PBEsol predicts that Ta₅Pt₃ (Cmmm, No. 65) has a formation energy of -0.47 eV/atom.
vdW-DF3-opt2 gives the (11-20) facet of Ge₂SeTe (R3m, No. 160) (6.1 Å film) (remark: doubtful: it includes the strain energy of another functional's geometry) a surface energy of 0.52 J/m2.
HSE06 gives the (001) facet of Ti₅NbRu₆ (Immm, No. 71) (6.5 Å film) a work function of 4.58 eV.
mBEEF predicts that germanium incorporated on the aluminum sublattice (Ge_Al) (12-fold site) in TiPtAl₅ (P4/mmm, No. 123) (1 in 20) has a substitution energy of 0.66 eV.
HSE06 gives potassium hexabromotellurate (K₂TeBr₆) (P2₁/c, No. 14) a lattice constant a of 7.599 Å, a lattice constant b of 8.135 Å and a lattice constant c of 13.02 Å. In experiments on K2TeBr6 (P21/c), a = 7.52, b = 7.57, c = 13.04 Å (powder X-ray diffraction, on the paper's own axes).
PBEsol gives the (10-10) facet of PdNi₅ (P-62m, No. 189) (3.8 Å film) a surface energy of 2.50 J/m2.
PBEsol predicts that the (001) facet of orthorhombic platinum silicide (Pnma, No. 62) (11.8 Å film) has a calculated band gap of 0.00 eV. In experiments on bulk PtSi (B31, Pnma), the band gap is 0 eV (a metal, no gap).
r²SCAN+rVV10 predicts that vanadium disulfide (VS₂) (R3m, No. 160) has a density of states within about 0.4 eV of the Fermi level of 0.289 states/eV per atom, a spin polarisation near the Fermi level of -59.35 % and a largest spin moment on one atom of 0.945 μB.
r2SCAN predicts that the (110) facet of Sr₂ZnPBi (Cmc2₁, No. 36) (8.5 Å film) has an electron affinity of 1.93 eV.
HSE03 gives the (101) facet of La₂Sb (P4/nmm, No. 129) (12.3 Å film) (remark: doubtful) a density of states within about 0.2 eV of the Fermi level of 1.020 states/eV per atom.
PBEsol gives the (10-10) facet of Zr₂In (P6₃/mmc, No. 194) (8.7 Å film) a surface energy of 1.86 J/m2.
PBEsol gives Br substituting for B in YB6 (Pm-3m) (1 in 24) a lattice constant a of 4.200 Å, a mean distance from the doped site to its 5 nearest neighbours of 2.424 Å and a change in volume per atom of 9.352 %.
HSE06 gives a neutral aluminum vacancy (V_Al) (site 2 of 3) in Ga₂Al₃BAs₆ (Pm, No. 6) (24-atom cell, from the pure elements) (remark: doubtful: it includes the strain energy of another functional's geometry) a formation energy of 4.20 eV.
r²SCAN+rVV10 predicts that Hf2CoGe2 (P4/mbm) has a calculated band gap of 0.00 eV.
PBEsol gives SnPb4Se5S (C2/m) a density of states within about 0.4 eV of the Fermi level of 0.430 states/eV per atom.
PBEsol predicts that the (001) facet of MoNi₂ (I4/mmm, No. 139) (10.7 Å film) has a density of states within about 0.2 eV of the Fermi level of 1.056 states/eV per atom.
DD-RSH-CAM predicts that Se substituting for O (site 1 of 3) in NaPb2O6I (P21/c) (1 in 24) has a calculated widest gap near the Fermi level of 4.118 eV and a calculated gap between filled and empty levels of 4.118 eV.
r2SCAN predicts that TaTi₄Nb₄ (Fmm2, No. 42) has a volume of 17.6 Å³/atom.
PBEsol predicts that a neutral Hf-on-Ti antisite (site 1 of 4) in HfTi4NbN6 (P3m1) (48-atom cell) has a density of states within about 0.4 eV of the Fermi level of 0.401 states/eV per atom.
HSE06+D3(BJ) gives a 2D sheet of NbMoSe₄ (C2/m, No. 12) (1 layer) (remark: doubtful: it includes the strain energy of another functional's geometry) a formation energy of -0.65 eV/atom.
r²SCAN+SOC predicts that the (010) facet of PtSn4-type IrSn₄ (5.7 Å film) has a work function of 4.27 eV.
HSE06 predicts that the (100) facet of matlockite-type terbium oxychloride (5.8 Å film) has a largest spin moment on one atom of 5.892 μB.
PBEsol gives Sc5NiAg4 (P4/mmm) a density of states within about 0.2 eV of the Fermi level of 0.839 states/eV per atom.
PBEsol+DMFT gives Co₂Cu₅ (Immm, No. 71) a calculated band gap of 0.00 eV.